Calculated properties

compound  symmetry  system  experiment  theory  remark  result
CsK2Cu3Sb2  R-3m, No. 166  neutral antisite K on the Cs sublattice, 32-atom cell  -  revPBE0  -  theoretical largest eigenvalue gap in the neighborhood of the Fermi level 2.158 eV; theoretical HOMO-LUMO energy gap ΔEHL 2.158 eV
GaAlO3  Cm, No. 8  Cl at the O position (site 1 of 9), 1 in 27  GaAlO3 (alloy, R-3c): band gap = 6.45 eV (film, XPS energy-loss onset)  r2SCAN-L  -  theoretical largest eigenvalue gap in the neighborhood of the Fermi level 2.919 eV; theoretical HOMO-LUMO energy gap ΔEHL 0.000 eV
Sn3Si3N8  C2  -  -  r2SCAN0  -  theoretical largest eigenvalue gap in the neighborhood of the Fermi level 3.811 eV; theoretical HOMO-LUMO energy gap ΔEHL 3.811 eV
InGa4AlN6  R3, No. 146  neutral antisite Al on the Ga sublattice (site 2 of 2), 24-atom cell  -  TASK  -  theoretical largest eigenvalue gap in the neighborhood of the Fermi level 2.949 eV; theoretical HOMO-LUMO energy gap ΔEHL 2.949 eV
NaAg2SbBr6  R3, No. 146  neutral Ag interstitial, 30-atom cell  -  DD-RSH-CAM  -  theoretical largest eigenvalue gap in the neighborhood of the Fermi level 1.704 eV; theoretical HOMO-LUMO energy gap ΔEHL 1.306 eV; total magnetization of the cell 1 Bohr magnetons; maximum atom-resolved spin moment 0.282 Bohr magnetons
RbPO3  P21/c  Cs substituting for Rb, 1 in 8  -  RS-DDH  -  theoretical largest eigenvalue gap in the neighborhood of the Fermi level 9.405 eV; theoretical HOMO-LUMO energy gap ΔEHL 9.405 eV
LaBiO2Te  I4mm  Ge substituting for Bi, 1 in 5  -  B3PW91  -  theoretical largest eigenvalue gap in the neighborhood of the Fermi level 1.746 eV; theoretical HOMO-LUMO energy gap ΔEHL 0.000 eV
CaSb2O4  C2/m, No. 12  neutral O vacancy (site 4 of 4), 28-atom cell  -  rVV10  doubtful  theoretical largest eigenvalue gap in the neighborhood of the Fermi level 0.956 eV
Ge8S3Se4Te  Pm, No. 6  -  -  DFT-LDA  -  theoretical largest eigenvalue gap in the neighborhood of the Fermi level 0.785 eV; theoretical HOMO-LUMO energy gap ΔEHL 0.785 eV
HSbS2  P-1, No. 2  neutral H vacancy, 32-atom cell  -  r2SCAN+rVV10  -  theoretical largest eigenvalue gap in the neighborhood of the Fermi level 0.918 eV; theoretical HOMO-LUMO energy gap ΔEHL 0.308 eV
sodium orthothioborate (Na3BS3)  C2/c, No. 15  As at the S position (site 2 of 2), 1 in 12  -  DD-r2SCANH  -  theoretical largest eigenvalue gap in the neighborhood of the Fermi level 2.927 eV; theoretical HOMO-LUMO energy gap ΔEHL 2.927 eV; total magnetization of the cell 1 Bohr magnetons; maximum atom-resolved spin moment 0.256 Bohr magnetons
huanzalaite (magnesium tungstate)  -  -  band gap = 4.06 eV (wolframite, direct, optical absorption)  mBJ  -  theoretical largest eigenvalue gap in the neighborhood of the Fermi level 4.328 eV; theoretical HOMO-LUMO energy gap ΔEHL 4.328 eV
indium titanate (In2TiO5)  Cmcm, No. 63  neutral Ti vacancy, 32-atom cell  -  r2SCAN+D3(BJ)-ATM  doubtful  theoretical largest eigenvalue gap in the neighborhood of the Fermi level 1.766 eV
Ga3Al20InSb24  P31m, No. 157  -  -  HISS  -  theoretical largest eigenvalue gap in the neighborhood of the Fermi level 1.423 eV; theoretical HOMO-LUMO energy gap ΔEHL 1.423 eV
Mg3Se2Te  Cc, No. 9  -  -  mBJ  -  theoretical largest eigenvalue gap in the neighborhood of the Fermi level 3.507 eV; theoretical HOMO-LUMO energy gap ΔEHL 3.507 eV
Na2LiTaS4  P-42m, No. 111  Mo at the Ta position, 1 in 4  -  DSH  doubtful  theoretical largest eigenvalue gap in the neighborhood of the Fermi level 3.684 eV
Ba3P2O8  R-3m  Si substituting for P, 1 in 8  -  HSE06 hybrid DFT  -  theoretical largest eigenvalue gap in the neighborhood of the Fermi level 5.836 eV; total magnetization of the cell 1 Bohr magnetons; maximum atom-resolved spin moment 0.521 Bohr magnetons
Pb3Cd3S4Se2  Cm, No. 8  neutral Cd vacancy (next to 4 S), 36-atom cell  -  HSE06 hybrid DFT  -  theoretical largest eigenvalue gap in the neighborhood of the Fermi level 1.106 eV; theoretical HOMO-LUMO energy gap ΔEHL 0.976 eV
zinc orthovanadate (Zn3V2O8)  Cmce, No. 64  As at the Zn position (site 1 of 2), 1 in 6  undoped Zn3V2O8 (Cmce): band gap = 2.96 eV (powder, UV-vis absorption edge with integrating sphere)  r2SCAN50  doubtful  theoretical largest eigenvalue gap in the neighborhood of the Fermi level 6.980 eV
InGaPSb  P3m1, No. 156  Se at the Sb position, 1 in 9  -  HSE06 hybrid DFT  -  theoretical largest eigenvalue gap in the neighborhood of the Fermi level 0.630 eV; theoretical HOMO-LUMO energy gap ΔEHL 0.000 eV
BaAg2SiS3Se  Cm, No. 8  As at the Se position, 1 in 4  -  HSE06 hybrid DFT  -  theoretical largest eigenvalue gap in the neighborhood of the Fermi level 1.518 eV; theoretical HOMO-LUMO energy gap ΔEHL 0.000 eV
Cu2GeS2Te  Imm2  -  -  HSE06 hybrid DFT  -  theoretical largest eigenvalue gap in the neighborhood of the Fermi level 1.077 eV; theoretical HOMO-LUMO energy gap ΔEHL 1.077 eV
Ba2Bi2O2Te3  C2/m, No. 12  neutral Te interstitial, 27-atom cell  -  r2SCAN+SOC  -  theoretical largest eigenvalue gap in the neighborhood of the Fermi level 0.447 eV; theoretical HOMO-LUMO energy gap ΔEHL 0.447 eV
ordered Ga0.75Al0.25P  P3m1, No. 156  Pb at the Al position (site 1 of 2), 1 in 6  -  WC  -  theoretical largest eigenvalue gap in the neighborhood of the Fermi level 0.558 eV; theoretical HOMO-LUMO energy gap ΔEHL 0.000 eV